CuSi2I3 (P-3m1) by r2SCAN => mean electron effective mass 0.32 electron masses
K2Se3 (Cmc2_1) by r2SCAN => calculated band gap 0.94 eV
marcasite FeS2, temperature: 600, doping: 21 by r²SCAN with spin-orbit coupling => peak power factor with electrons at 600 K for 10 fs 116.2 μW/(cm K²), peak power factor with electrons at 600 K for 10 fs along the best axis 141.6 μW/(cm K²), conductivity mass with 10²¹ holes per cm³ at 600 K 1.93 mₑ, peak power factor with holes at 600 K for 10 fs 65.8 μW/(cm K²), peak power factor with holes at 600 K for 10 fs along the best axis 88.2 μW/(cm K²)
BaGeH (Cmcm) by r2SCAN => formation energy -0.58 eV per atom
Na2Zn2AsP (P-6m2) by r²SCAN+rVV10 with independent particles and HSE06's gap, where absorption reaches 1 per μm => photon energy at which absorption reaches 1 per μm 1.64 eV
Ba2AlNbO6 (R-3m) by r2SCAN => net magnetic moment 0.00 μB per atom
Ti2Ag2Al (I4/mmm), pH: 7 by a Pourbaix diagram (r²SCAN, with tabulated energies of ions and oxides) => driving force to decompose in water at pH 7 and 1.23 V 5.41 eV per atom, share of its atoms other than O and H that dissolve or leave as gas at pH 7 and 1.23 V 40 %, volume of the solids with oxygen that it turns into at pH 7 and 1.23 V, over its own 1.3
HfSe2 (R-3m) by HSE06 => calculated least direct gap 2.26 eV [observed: HfSe2 (1T, P-3m1): smallest direct gap 2.02 eV (reflectivity)]
TaSe2S (P21/m) by r²SCAN+rVV10 => highest plasma frequency 7.95 eV, ratio of the highest to the middle plasma frequency 2.2
scheelite ZrGeO4 by r2SCAN => energy given off in reacting with ice 0.00 eV per molecule
RbReO2Cl4 (Cm), no spin by r²SCAN+rVV10 => density 3.78 g/cm³, cohesive energy 3.93 eV/atom
SnGe2Te3 (P3m1) by r2SCAN => electronic permittivity 39.44
Ba7B16O31 (C2) by r2SCAN (remark: without LO-TO splitting) => highest zone-center phonon frequency 1564 cm⁻¹
Na3Au3Bi2 (R-3m) by r²SCAN+rVV10 => net magnetic moment 0.00 μB per atom
SrCu2Ga (R-3m), wavelength: 555, thickness: 10 by PBEsol => redness a* -3, yellowness b* 12, chroma C* 12, share of sunlight that a flat surface absorbs 33 %, transmittance of daylight through a film 10 nm thick 50 %, width of the hyperbolic range of photon energy 0.00 eV
MgTiN2 (Pmmn) by r2SCAN => holes' distance to the next band at their edge 0.12 eV, electrons' least distance to the next band, among the states near their edge 1.83 eV, holes' least distance to the next band, among the states near their edge 0.06 eV, mean mass of the heavier carrier 0.40 mₑ